Calculated properties

Calculations on InZn5 in P4/mmm, No. 123 with r²SCAN yield a volume of 16.3 Å³ per atom.
Calculations on HfTeH2 in R-3m with rVV10 yield a volume of 15.0 Å³ per atom.
With PET-MAD-S 1.6 (machine-learned potential), we obtain for GeSi7C2 in R3m (-1% biaxial strain in the (0001) plane) a volume of 16.0 Å³ per atom.
With LDA, we obtain for In5NP3As in Imm2 a volume of 23.1 Å³ per atom.
Calculations on CsAgS in P-6m2, No. 187 with MS0 yield a volume of 29.9 Å³ per atom.
With r²SCAN, we obtain for antiperovskite La3AlN in Pm-3m a volume of 26.5 Å³ per atom.
With GGA-PBEsol, we obtain for TaWGeSi3 in P4mm, No. 99 a volume of 14.2 Å³ per atom.
Calculations on Cu3Co in R-3m, No. 166 with PET-OMat-S (machine-learned potential) yield a volume of 11.6 Å³ per atom.
With PET-MAD-S 1.6 (machine-learned potential), we obtain for Ga2AlB3N2As4 in Cm, No. 8 a volume of 14.5 Å³ per atom.
Calculations on Li2Ga2S3Se in C2, No. 5 with PET-OMAD-S (machine-learned potential) yield a volume of 20.5 Å³ per atom.
With HSE06, we obtain for Ca4Cu4SbAs3 in I4mm, No. 107 (P = 5 GPa) a volume of 19.3 Å³ per atom.
With vdW-DF-C09, we obtain for Sr2Zn4InGaGe2 in Amm2 a volume of 20.6 Å³ per atom.
Calculations on Rh3NiAl4 in P4/mmm, No. 123 with GGA-PBEsol yield a volume of 12.8 Å³ per atom.
With MACE-MPA-0 (machine-learned potential), we obtain for PdCu2In in P4/mmm, No. 123 a volume of 15.1 Å³ per atom.
With LDA, we obtain for Rb2CaMgAs2 in P-4m2, No. 115 a volume of 29.6 Å³ per atom.
Experimentally, Ca3SnO (Pm-3m) has a volume of 22.59 Å³/atom (diffraction). With vdW-DF2, we obtain for antiperovskite Ca3SnO in Pm-3m a volume of 23.5 Å³ per atom.
Calculations on La2NiZn in R3m with HSE06 (remark: doubtful: it relaxed to a cell whose proportions differ from the given one's by over 8%) yield a volume of 27.9 Å³ per atom.
Calculations on HfNb2Ti3N6 in P312, No. 149 with LDA yield a volume of 10.3 Å³ per atom.
Calculations on Sn3GeO8 in C2/m, No. 12 with r2SCAN+rVV10 yield a volume of 11.3 Å³ per atom.
Calculations on Y4Hf3ZrSb4 in C2/m, No. 12 with GGA-PBEsol yield a volume of 24.2 Å³ per atom.
Calculations on GaSn in P-6m2, No. 187 with HSE06 (remark: doubtful: it relaxed to a cell whose proportions differ from the given one's by over 8%) yield a volume of 23.7 Å³ per atom.
Calculations on Zr2SnS5Te in P1, No. 1 with r2SCAN+D3(BJ) yield a volume of 25.1 Å³ per atom.
With BEEF-vdW, we obtain for NbCuZn in Cmcm, No. 63 a volume of 15.0 Å³ per atom.
With r²SCAN, we obtain for SrMgSSe in R3m a volume of 23.8 Å³ per atom.
Calculations on Ta3RuV2N6 in P-6, No. 174 with GGA-PBEsol yield a volume of 10.4 Å³ per atom.
When SiS2 (Ibam) is measured, the volume is 24.96 Å³/atom (diffraction). With HSE06+D3, we obtain for orthorhombic SiS2 a volume of 26.1 Å³ per atom.
With B3LYP, we obtain for Ga2AlB2P5 in Cm, No. 8 a volume of 17.1 Å³ per atom.
Calculations on ScIrGa2 in Cmcm with r²SCAN yield a volume of 16.7 Å³ per atom.
Calculations on Pb6SnS7 in R-3m, No. 166 with PET-MAD-S 1.6 (machine-learned potential) yield a volume of 26.5 Å³ per atom.
With MACE-MPA-0 (machine-learned potential), we obtain for SnGeSTe in R3m, No. 160 (+1.6% (0001) biaxial strain) a volume of 27.7 Å³ per atom.
With LDA, we obtain for Al2S2Te in I41md a volume of 24.1 Å³ per atom.
With GGA-PBEsol, we obtain for AlB2N3 in Imm2, No. 44 (P = 5 GPa) a volume of 7.1 Å³ per atom.